DFT results

Experimentally, CuCl2 (C2/m) has a volume of 21.92 Å³/atom (diffraction). Calculations on CuCl2 [P2_1/c] with optPBE-vdW yield a mean atomic volume of 21.8 A^3/atom.

Calculations on CdHg3S2TeSe [Imm2] (Imm2 order with 100% unlike pairs) with r2SCAN (remark: doubtful) yield a formation energy per atom of -0.31 eV per atom.

With r2SCAN+D3(BJ), we obtain for AlGa7Se5S3 [P3m1] (P = 2 GPa) a calculated direct gap E_g,dir of 1.772 eV.

Measurements on unstrained WSe2 (2H, P63/mmc) find a band gap of 1.2 eV (bulk, indirect). With HSE06, we obtain for WSe2 [P-6m2] (+5.4% shear strain between [11-20] and [1-100]) a calculated bandgap energy of 1.61 eV.